[r²SCAN+D4] KV2O4(IO3)3 (Ima2): a = 13.774 Å, unit cell dimension b = 10.168 Å, cell length c = 8.003 Å; vs observed: a = 14.136, b = 10.201, c = 8.064 Å (293 K, diffraction, on the paper's own axes)
[vdW-DF-cx] V (Im-3m): net spin moment = 0.00 μB/atom
[revPBE+D3] triclinic tetravanadium heptoxide (V4O7) (P-1, #2): μ_spin(V) = 1.25 Bohr magnetons
[BEEF-vdW] rock-salt europium selenide: atomic volume = 30.1 A^3/atom; vs observed: volume = 29.66 Å³/atom (diffraction)
[optB86b-vdW] hexagonal AgGdGe (P-62m, #189): net spin moment = 2.34 μB/atom
[vdW-DF2] chalcopyrite copper gallium telluride: atomic volume = 31.4 A^3/atom
[DFT-HSE06] cubic potassium tantalate: a = 3.982 Å; vs observed: a = 3.989 Å (perovskite, cubic or pseudocubic cell)
[optB88-vdW] tetragonal cerium vanadate (I41/amd, #141): atomic volume = 14.6 A^3/atom; vs observed: volume = 14.62 Å³/atom (diffraction)
[revPBE] cubic V4GaS8 (F-43m, #216): μ_spin(V) = 1.09 Bohr magnetons; vs observed: V4GaS8 (R3m): ordered moment = 0.3 μB (for V, the larger of two sites' moments, at 1.5 K, by neutron diffraction, on a powder)
[RPBE] bismuthinite (Bi2S3) (Pnma) (remark: it relaxed far from the starting structure): static εr = 37.3; vs observed: static permittivity = 100 (single crystal)
[PBE+D3] AlB2-type scandium diboride: a = 3.114 Å, cell length c = 3.484 Å; vs observed: a = 3.146, c = 3.518 Å (hexagonal)
[revPBE+D3] C15 Ni2Sc: μ_spin(Sc) = 0.00 Bohr magnetons, μ_spin(Ni) = 0.00 Bohr magnetons